Simulation summary

[DFT-r2SCAN] Lu6Be5F28 in I-4m2, No. 119: volume = 14.3 Å³ per atom
[DFT-r2SCAN] LiSbS2 in R-3, No. 148: volume = 22.2 Å³ per atom
[r2SCAN+rVV10] zircon-type scandium orthovanadate: volume = 11.6 Å³ per atom; vs expt.: volume = 11.72 Å³/atom (diffraction)
[optB86b-vdW] (HF)2(NOF3) in Pm: volume = 11.9 Å³ per atom
[DFT-HSE06] SrHfAs2 in R-3m, No. 166: volume = 24.6 Å³ per atom
[DFT-r2SCAN] C15 LaRh2 in Fd-3m: volume = 18.7 Å³ per atom; vs expt.: volume = 18.63 Å³/atom (diffraction)
[DFT-r2SCAN] Mg5Ga3 in C2/m, No. 12: volume = 19.9 Å³ per atom
[r2SCAN+rVV10] Na2Li2BaP2 in R-3m, No. 166: volume = 22.1 Å³ per atom
[rev-vdW-DF2] SbTe in P-3m1, No. 164: volume = 32.5 Å³ per atom
[r2SCAN+rVV10] CsBa2SnS4Cl in I4/mcm, No. 140: volume = 29.9 Å³ per atom; vs expt.: CsBa2SnS4Cl (P21/c): volume = 30.44 Å³/atom (153 K, diffraction)
[r2SCAN+rVV10] potassium tetraperoxovanadate(V) (K3V(O2)4) in I-42m, No. 121: volume = 13.8 Å³ per atom
[DFT-r2SCAN] BiB3O6 in R3: volume = 11.7 Å³ per atom; vs expt.: BiB3O6 (C2): volume = 11.13 Å³/atom (diffraction)
[DFT-r2SCAN] NaLi3O in R3m, No. 160: volume = 16.4 Å³ per atom
[DFT-r2SCAN] Ca3CoScO6 in R-3c: volume = 11.5 Å³ per atom
[DFT-r2SCAN] K3Na3(NO2)Br5 in Cm, No. 8: volume = 26.7 Å³ per atom
[HSE06+D3] LiBaSb in Pnma, No. 62: volume = 28.4 Å³ per atom; vs expt.: LiBaSb (P63/mmc): volume = 31.22 Å³/atom (293 K, diffraction)
[r2SCAN+D4] W2O3Cl6 in Cmm2, No. 35: volume = 25.9 Å³ per atom
[DFT-r2SCAN] Rb2KZrOF5 in I4mm, No. 107: volume = 19.2 Å³ per atom
[r2SCAN+rVV10] Hg3SO4 in C2, No. 5: volume = 17.4 Å³ per atom
[DFT-r2SCAN] bismuth orthoniobate (BiNbO4) in I41/amd, No. 141: volume = 15.7 Å³ per atom; vs expt.: BiNbO4 (P-1): volume = 13.55 Å³/atom (diffraction)
[DFT-r2SCAN] α-silver aluminum oxide: volume = 11.0 Å³ per atom; vs expt.: AgAlO2 (P63/mmc): volume = 11.09 Å³/atom (diffraction)
[r2SCAN+U+rVV10] GaCrO3 in R3c, No. 161: volume = 9.7 Å³ per atom
[DFT-r2SCAN] Cs2Ag2ZrTe4 in C222, No. 21: volume = 37.6 Å³ per atom; vs expt.: volume = 35.74 Å³/atom (diffraction)
[DFT-r2SCAN] Li10Ti2Si3O15 in Cmc21: volume = 10.2 Å³ per atom
[DFT-r2SCAN] Na2Al2O(BO3)2 in C2, No. 5: volume = 11.8 Å³ per atom; vs expt.: Na2Al2O(BO3)2 (P-31c): volume = 11.78 Å³/atom (diffraction)
[DFT-r2SCAN] lead sulphide (PbS) in C2/m, No. 12: volume = 28.4 Å³ per atom; vs expt.: PbS (Fm-3m): volume = 25.91 Å³/atom (150 K, diffraction)
[r2SCAN+rVV10] BaAlI7 in P-421m, No. 113: volume = 50.8 Å³ per atom
[DFT-PBEsol] palladium monotelluride (PdTe) in P63/mmc, No. 194: volume = 20.9 Å³ per atom
[DFT-r2SCAN] α-cadmium(II) sulfate: volume = 12.2 Å³ per atom; vs expt.: volume = 12.12 Å³/atom (diffraction)
[DFT-r2SCAN] BaCdO2 in Cmc21, No. 36: volume = 17.6 Å³ per atom; vs expt.: BaCdO2 (Pnma): volume = 16.86 Å³/atom (diffraction)
[DFT-r2SCAN] titania (TiO2) in P2/m, No. 10: volume = 10.9 Å³ per atom; vs expt.: TiO2 (P42/mnm): volume = 10.41 Å³/atom (diffraction)
[HSE06+D3] NbSe2Br2 in C2/m, No. 12: volume = 24.1 Å³ per atom; vs expt.: volume = 25.58 Å³/atom (293 K, diffraction)